According to r2SCAN, LaCu2Ga in P63/mmc has a real part of the relative permittivity at 633 nm of -6.3 and an ε_2 at 633 nm of 16.
According to r2SCAN, Ag6MoF12 in R-3 has a normalized volume derivative of the magnetic moment, (V/M)(dM/dV) of -2.68 and a bulk modulus of elasticity of 40.6 GPa.
According to r2SCAN, CaAl2SiO6 in P21/c has a mean Bader effective charge Q_B of Ca of 1.61 e, a mean Bader effective charge Q_B of Al of 2.58 e, a mean Bader effective charge Q_B of Si of 3.33 e and a mean Bader effective charge Q_B of O of -1.68 e.
According to r2SCAN+U, Cu3Fe2(SeO3)6 in P21/c has a B/G ratio of 1.71, a longitudinal elastic wave velocity (v_l) of 4.74 km/s, a transverse speed of sound of 2.71 km/s, an average sound velocity of 3.01 km/s, a θ_D of 377 K and a κ_min of 1.0 W/m-K.
According to r2SCAN, Ac2AsH2I in P-3m1 has a B/G ratio of 1.39, a longitudinal elastic wave velocity (v_l) of 3.63 km/s, a transverse speed of sound of 2.20 km/s, an average sound velocity of 2.43 km/s, a θ_D of 248 K and a κ_min of 0.53 W/m-K.
According to r2SCAN, Mg2ZrIn4 in I4/mmm has a real part of the relative permittivity at 633 nm of -3.7 and an ε_2 at 633 nm of 33.
At the r2SCAN level, FeNi4Cu in Pmmm shows a site-projected magnetic moment of Fe of 3.05 μB and a site-projected magnetic moment of Cu of 0.05 μB.
According to r2SCAN, PdZn2In in Cmcm has an In 5p electron count per atom (filled states) of 2.6 and a DOS-weighted average of E − E_F over occupied In 5p states of -3.55 eV.
At the r2SCAN level, Sc5Ga2Te2 in Cmce shows a density of electronic states at ε_F of 0.42 per eV per atom.
At the r2SCAN level, ScZr2Au3 in Cmmm shows a Fermi-level DOS projected onto Sc 3d orbitals (per eV per Sc atom) of 0.73, a Fermi-level DOS projected onto Zr 4d orbitals (per eV per Zr atom) of 0.97 and a Fermi-level DOS projected onto Au 5d orbitals (per eV per Au atom) of 0.096.
According to r2SCAN, Ra3CoN3 in P63/m has a Fermi-level DOS projected onto Ra 6d orbitals (per eV per Ra atom) of 0.27, a Fermi-level DOS projected onto Co 3d orbitals (per eV per Co atom) of 1.03 and a Fermi-level DOS projected onto N 2p orbitals (per eV per N atom) of 0.64.
According to r2SCAN, Pd6Ag5Zn in Cmmm has a Pd 4d electron count per atom (filled states) of 9.5, a DOS-weighted average of E − E_F over occupied Pd 4d states of -2.03 eV, an Ag 4d electron count per atom (filled states) of 9.8, a DOS-weighted average of E − E_F over occupied Ag 4d states of -4.25 eV, a Zn 3d electron count per atom (filled states) of 10 and a DOS-weighted average of E − E_F over occupied Zn 3d states of -6.89 eV.
At the r2SCAN+U+rVV10 level, Rb3Mn2Cl7 in I4/mmm shows a B/G ratio of 2.27, a longitudinal elastic wave velocity (v_l) of 3.86 km/s, a transverse speed of sound of 2.03 km/s, an average sound velocity of 2.27 km/s, a θ_D of 224 K and a κ_min of 0.48 W/m-K.
As measured, KNO2 (Cm) has a volume of 18.41 Å³/atom (diffraction). At the r2SCAN level, KNO2 (potassium nitrite) in Cm shows an average volume per atom of 18.1 Å3/atom.
According to r2SCAN+rVV10, C10H12I4N2Pb in P21/c has an average volume per atom of 14.9 Å3/atom.
At the r2SCAN+rVV10 level, ordered Sn0.25Ge0.75Se in Pmn21 shows a hole DOS effective mass of 0.96 m₀, an effective valence band density of states (300 K) of 2.4e+19 per cm³ and an energy separation ΔE to the next valence band of 0.45 eV.
According to r2SCAN+rVV10, Cs3PdCl6 in P21/c has a computed band-gap energy of 0.72 eV.
At the r2SCAN level, BaIn2 in P63/mmc (remark: metallic, and in good metals electrons carry most of the heat) shows a B/G ratio of 1.34, a longitudinal elastic wave velocity (v_l) of 3.31 km/s, a transverse speed of sound of 2.03 km/s, an average sound velocity of 2.24 km/s, a θ_D of 207 K and a κ_min of 0.40 W/m-K.
According to r2SCAN, Sc4W2Ge3C3 in C2/c has a Ge 4p electron count per atom (filled states) of 2.9, a DOS-weighted average of E − E_F over occupied Ge 4p states of -3.32 eV, a C 2p electron count per atom (filled states) of 3.3 and a DOS-weighted average of E − E_F over occupied C 2p states of -3.85 eV.
At the r2SCAN level, Y2Zr2O7 (yttrium zirconate) in P21 shows an Y 4d electron count per atom (filled states) of 1.1, an occupied Y 4d band centre relative to the VBM of -2.32 eV, a Zr 4d electron count per atom (filled states) of 1.8, an occupied Zr 4d band centre relative to the VBM of -2.84 eV, an O 2p electron count per atom (filled states) of 4.9 and an occupied O 2p band centre relative to the VBM of -1.81 eV.
At the r2SCAN level, Sc5Rh6Al in Immm shows a mean Bader effective charge Q_B of Sc of 1.57 e, a mean Bader effective charge Q_B of Rh of -1.56 e and a mean Bader effective charge Q_B of Al of 1.53 e.
According to r2SCAN, K4PaTa3O12 in Im-3m has an n-type DOS effective mass of 2.5 m₀, a conduction band effective density of states N_c at 300 K of 1e+20 per cm³, an energy separation between the two lowest conduction bands of 0.00 eV, an effective mass of a hole (m*_h) of 3.6 m₀, a hole DOS effective mass of 12 m₀ and an effective valence band density of states (300 K) of 1e+21 per cm³.
At the r2SCAN level, Y2NS in R-3m shows a NN Y–N separation of 2.47 Å and a NN Y–S separation of 2.77 Å.
At the r2SCAN+rVV10 level, MnSb4Se7 in Cm shows a largest sphere-integrated spin magnetic moment of 4.32 μB.
According to r2SCAN+U, Ba2CrAmO6 in Fm-3m has an E_hull of 24 meV/atom, a D_calc of 7.82 g cm⁻³ and a formation enthalpy with spin-orbit coupling of -2.953 eV/atom.
At the r2SCAN level, Sr2Mg6In3 in P-62m shows a Fermi-level DOS projected onto Sr 4d orbitals (per eV per Sr atom) of 0.62, a Fermi-level DOS projected onto In 5s orbitals (per eV per In atom) of 0.032 and a Fermi-level DOS projected onto In 5p orbitals (per eV per In atom) of 0.97.
At the r2SCAN+rVV10 level, Fe(H2PO2)3 (iron(III) hypophosphite) in R-3 shows an ab-plane hole mass of 6.2 m₀ and a hole effective mass along [001] of 5.6 m₀.
At the r2SCAN level, LaNi12 in I4/mmm shows a site-projected magnetic moment of La of -0.12 μB.
According to r2SCAN, HfZnSi in Pnma has an abs. cross section per particle volume (small sphere in water, 400–700 nm) of 12 μm²/μm³ and an abs. cross section per particle volume (small sphere in water, 700–1350 nm) of 4.5 μm²/μm³.
According to r2SCAN, PtIn4Ga in I41/amd has a Pt 5d electron count per atom (filled states) of 9.0, a DOS-weighted average of E − E_F over occupied Pt 5d states of -3.65 eV, an In 5s electron count per atom (filled states) of 1.1, a DOS-weighted average of E − E_F over occupied In 5s states of -5.61 eV, an In 5p electron count per atom (filled states) of 1.8 and a DOS-weighted average of E − E_F over occupied In 5p states of -3.76 eV.
At the r2SCAN+U level, MnAuF6 in C2/c shows a Mn spin moment magnitude (with SOC) of 2.59 μB and an Au spin moment magnitude (with SOC) of 0.50 μB.
According to r2SCAN+rVV10, MoO(P2O7) in C2/m has a shear modulus of 43.9 GPa, a Young modulus of 107 GPa, a Poisson's ratio σ of 0.22, a D_calc of 3.60 g cm⁻³, a bulk modulus of elasticity of 30.3 GPa and a universal anisotropy of 5.6.